[SCAN+rVV10] CdNiSe4Sn (I-4, no. 82) (remark: not the ground state): net magnetic moment μ = 0.29 μB per atom
[DFT (PBEsol)] rock-salt SnSe (Fm-3m), -1.2% uniaxial strain along [110]: ρ = 6.275 g/cm³, mean NN distance = 2.966 Å, minimum first-shell distance around Se = 2.966 Å, longest Se–neighbour distance in the first coordination sphere = 2.974 Å, mean transverse strain ε_trans = 0.388 %; vs expt.: unstrained SnSe (orthorhombic distorted rock salt, Pnma): density = 6.18 g/cm³ (300 K)
[HSE06 hybrid DFT] CoInK2O4 (Cm, no. 8): theoretical E_gap = 3.06 eV
[DFT-LDA] BeSTeZn (Pm, no. 6) (remark: doubtful): direction-averaged optical dielectric constant = 7.187, orientationally averaged refractive index in the long-wavelength limit = 2.681
[DFT (PBEsol)] GaRh2Zn (P4/mmm, no. 123): formation enthalpy = -0.62 eV atom⁻¹
[DFT-LDA] FeSi (Pm-3m), +2% biaxial strain in the (110) plane (remark: doubtful: the average over energy may be far from the value at the Fermi level itself, and can even change the other way): D(E) averaged from about 0.2 eV below to about 0.2 eV above EF = 0.373 states/eV per atom
[DFT (PBEsol)] ClFeLiO6 (P312, no. 149) (remark: without LO-TO splitting): highest phonon wavenumber at q = 0 (without LO–TO splitting) = 768 cm⁻¹
[r2SCAN meta-GGA] NiSi2V2 (Immm, no. 71): D(E) averaged from about 0.2 eV below to about 0.2 eV above EF = 0.450 states/eV per atom
[MVS] CaF6K2Mg (Fm-3m, no. 225) (remark: doubtful): harmonic average of the effective mass of holes over crystal directions = 3.350 m₀
[r2SCAN meta-GGA] BBaS4Y (C2/m, no. 12), on the lattice of BaBiBS4: lowest zone-center optical phonon frequency (negative if imaginary) = -76.88 cm⁻¹, direction-averaged optical dielectric constant = 4.856, orientationally averaged refractive index in the long-wavelength limit = 2.204
[PET-OMAD-S (machine-learned potential)] Pb2Sc3 (R-3m, no. 166): elastic stiffness constant C44 = 38.59 GPa, Poisson's ratio from the Hill-averaged bulk and shear moduli = 0.249, longitudinal wave velocity of the polycrystalline aggregate = 3.670 km s⁻¹, speed of sound (shear waves, polycrystal) = 2.122 km s⁻¹, Debye temperature from elastic constants = 237.3 K
[SevenNet-0+D3(BJ) (machine-learned potential)] In6N5As (P31m): formation enthalpy = 0.05 eV atom⁻¹
[PET-OMAD-S (machine-learned potential)] GeSe2Sn2Te (P3m1, no. 156): bulk modulus B = 41 GPa
[r2SCAN meta-GGA] chalcopyrite AgGaS2, -3% biaxial strain in the (001) plane: static k value = 8.9; vs expt.: unstrained AgGaS2 (I-42d): static permittivity = 8.41 (average over crystal directions)
[r2SCAN meta-GGA] Al2GaN3 (Immm, no. 71), -1.6% uniaxial strain along [010] (remark: without LO-TO splitting): highest phonon wavenumber at q = 0 (without LO–TO splitting) = 696 cm⁻¹
[PBEsol+SOC] Zr2TaSi6 (C222) (remark: doubtful: it includes the strain energy of another functional's geometry): formation enthalpy = -0.62 eV atom⁻¹